DFT results

- TiNbC₂ (space group I4₁/amd): PBEsol computed energy band gap 0.0 eV
- zinc-blende ZnS: HSE06@PBE computed energy band gap 3.4 eV; vs expt.: band gap 3.54 eV (sphalerite, 298 K)
- antifluorite K2Se (space group Fm-3m), at 3 GPa: GW (G₀W₀@PBE) computed energy band gap 4.1 eV
- SiC (space group P3m1): PBE computed energy band gap 1.7 eV; vs expt.: SiC (α, P63mc): band gap 3.03 eV (0 K)
- Ta₂RuCu (space group P4mm): PBE computed energy band gap 0.0 eV
- SnGeSi₄ (space group I-4m2), +4.5% (001) biaxial strain, out-of-plane dimension fixed: HSE06 computed energy band gap 0.7 eV
- cubic diamond (carbon): PBE0 computed energy band gap 6.1 eV; vs expt.: band gap 5.45 eV (diamond, 298 K)
- ZrRuNiSi₂ (space group I-4m2): WC computed energy band gap 0.0 eV
- iridium, uniaxial strain ε = +1.2% along [001]: PBEsol+SOC computed energy band gap 0.0 eV; vs expt.: unstrained Ir (Fm-3m): band gap 0 eV (a metal, no gap)
- Cu (space group Fm-3m), at 1.5 GPa: PBEsol computed energy band gap 0.0 eV; vs expt.: Cu (Fm-3m) at ambient pressure: band gap 0 eV (a metal, no gap)
- Ba₂NCl (space group R-3m): HSE06@PBE computed energy band gap 2.0 eV
- ordered Sc₀.₇₅Al₀.₂₅N (space group I4/mmm), (001) plane strained biaxially by -1%: optB88-vdW computed energy band gap 0.4 eV
- L11 NiCu: LDA computed energy band gap 0.0 eV
- lunar caustic (space group R-3c), cell parameters taken from NaNO₃: PBE0@PBE computed energy band gap 4.0 eV
- RuW₂MoC₄ (space group Pmm2): PBEsol computed energy band gap 0.0 eV
- ordered Ga₀.₇₅Al₀.₂₅P (space group P-4m2): PBEsol computed energy band gap 1.5 eV
- NbMo₂CN₂ (space group P-6m2): PBE computed energy band gap 0.0 eV
- trigonal trimagnesium dibismuthide: r2SCAN computed energy band gap 0.2 eV; vs expt.: Mg3Bi2 (amorphous): band gap 0.15 eV (film)
- ordered Cs₀.₂₅Rb₀.₇₅Cl (space group Pm-3m): LDA computed energy band gap 4.5 eV
- zinc monoxide, (0001) plane strained biaxially by -2.4%: HSE06@PBE computed energy band gap 2.6 eV; vs expt.: unstrained ZnO (hexagonal, P63mc): band gap 3.3 eV
- trimagnesium diantimonide (space group P-3m1), pressure: 4 GPa: HSE06@PBE computed energy band gap 0.5 eV; vs expt.: Mg3Sb2 (hexagonal, P-3m1) at ambient pressure: band gap 0.82 eV
- zinc-blende GaAs (space group F-43m), -3% biaxial strain in the (001) plane: MS2 computed energy band gap 1.0 eV; vs expt.: unstrained GaAs (F-43m): band gap 1.43 eV (bulk)
- NaCl-type lithium iodide, pressure: 2 GPa: PBEsol+SOC computed energy band gap 4.0 eV; vs expt.: LiI (Fm-3m) at ambient pressure: band gap 5.9 eV
- fluorite cadmium difluoride, (001) plane strained biaxially by +2.25%: GW (G₀W₀@PBE) computed energy band gap 5.3 eV; vs expt.: unstrained CdF2 (Fm-3m): band gap 8.0 eV (approximate)